{"formula": "tetragonal Al₂CoIr", "sg": "#123", "case": "(001) biaxial strain, ε = +1%", "xc": "SCAN", "net magnetic moment [μB/atom]": 0.11}
{"formula": "monoclinic As₂NaO₇Sc", "sg": "#5", "case": "(001) biaxial strain, ε = +1%", "xc": "HSE06", "calculated smallest direct gap [eV]": 5.773, "energy relative to the unstrained cell [meV/atom]": 0.925, "mean in-plane stress, positive in tension [GPa]": 1.333}
{"formula": "LaIr2Zn2", "sg": "I4/mmm", "xc": "r2SCAN", "volume [Å³/atom]": 18.5}
{"formula": "cubic LiPtVZn", "sg": "#216", "xc": "PET-OMat-S+D3(BJ) (machine-learned potential)", "volume [Å³/atom]": 13.0}
{"formula": "monoclinic Hg₂MgS₃", "sg": "#8", "xc": "PBEsol", "remark": "doubtful: it relaxed to a cell whose proportions differ from the given one's by over 8%", "volume [Å³/atom]": 24.4}
{"formula": "orthorhombic AlNS₂Zn₂", "sg": "#36", "xc": "RS-DDH", "calculated smallest direct gap [eV]": 3.851}
{"formula": "monoclinic C₄Cl₆", "sg": "#12", "xc": "rVV10", "remark": "doubtful", "mean electron effective mass [m_e]": 1.50}
{"formula": "monoclinic S₃Se₅Ti₃Zr", "sg": "#8", "case": "at a pressure of 2 GPa", "xc": "rev-vdW-DF2", "remark": "doubtful: the average over energy may be far from the value at the Fermi level itself, and can even change the other way", "density of states within about 0.4 eV of the Fermi level [states/eV per atom]": 0.317}
{"formula": "Nb3Al", "sg": "P4/mmm", "xc": "PET-OMat-S (machine-learned potential)", "volume [Å³/atom]": 17.7}
{"formula": "HgCd5S4Te2", "sg": "P3m1", "xc": "BEEF-vdW", "bulk modulus [GPa]": 41}
{"formula": "tetragonal BaCuFSe", "sg": "#129", "xc": "PBEsol", "lattice constant a [Å]": 4.168, "lattice constant c [Å]": 9.040, "density [g/cm³]": 6.319, "mean distance to the nearest neighbour [Å]": 2.552, "expt.": "a = 4.239, c = 9.122 Å"}
{"formula": "tetragonal B₇NP₆", "sg": "#119", "xc": "PET-OMat-S (machine-learned potential)", "formation energy [eV/atom]": -0.34}
{"formula": "GeSi3O8", "sg": "P2/m", "xc": "LDA", "mean electron effective mass [m_e]": 0.48}
{"formula": "trigonal N₄Sc₂Ti₃", "sg": "#164", "case": "biaxially strained by +2% in the (0001) plane, cell otherwise fixed", "xc": "LDA", "density of states within about 0.2 eV of the Fermi level [states/eV per atom]": 0.493}
{"formula": "ErAgTe2", "sg": "P-421m", "xc": "HSE06", "largest spin moment on one atom [μB]": 2.997}
{"formula": "orthorhombic C₂HCl₅", "sg": "#62", "case": "uniaxial [001] strain of +0.8%", "xc": "r2SCAN+D4", "volume [Å³/atom]": 21.4}